Simulation summary

At the r2SCAN level, Zr substituting for Sr (Zr_Sr) in SrZn5 (#191) (substitution level 1/6) shows a density of states within about 0.4 eV of the Fermi level of 0.358 states/eV per atom.
At the PBEsol level, a (001) slab of Hf3Ti2N5 (#139) (film thickness 11.0 Å) shows a density of states within about 0.2 eV of the Fermi level of 0.433 states/eV per atom.
At the PET-OMAD-S (machine-learned potential) level, Cu12AlAg3 (#71) shows a bulk modulus of 141 GPa.
Experiment gives AgCd2GaSe4 (Pmn21) a band gap of 1.7 eV (293 K, optical absorption edge). According to HISS, AgCd2GaSe4 (#6) has a theoretical widest gap near the Fermi level of 0.303 eV and a theoretical gap between filled and empty levels of 0.303 eV.
According to r2SCAN, La2Ir4InAs3 (#115) has a lattice constant a of 4.188 Å and a lattice constant c of 11.01 Å.
According to r2SCAN+rVV10, Nb3MoNi2Cu2 (#99) has a density of states within about 0.4 eV of the Fermi level of 0.900 states/eV per atom.
According to MS1, neutral Si on the Au site (Si_Au) in YAuSi (#187) (36 atoms/cell) has a density of states within about 0.4 eV of the Fermi level of 0.466 states/eV per atom.
At the r2SCAN level, Co2Al (Cmmm) shows a density of states within about 0.2 eV of the Fermi level of 0.422 states/eV per atom, a spin polarisation near the Fermi level of -11.24 % and a largest spin moment on one atom of 2.110 μB.